First-principles data

- Ba2ZrSnO6 in P4/mmm, tetragonal: DD-r2SCANH theoretical band gap 4.87 eV; vs experimental value: BaZr0.5Sn0.5O3 (alloy, Pm-3m): band gap = 4.2 eV (UV-vis diffuse reflectance at room temperature)
- Al2B6N5P3 in P3m1, trigonal, biaxial ε_∥ = -3%, (0001) plane: r2SCAN meta-GGA minimum optical phonon frequency ω_min at the Γ point (imaginary modes negative) 90.69 cm⁻¹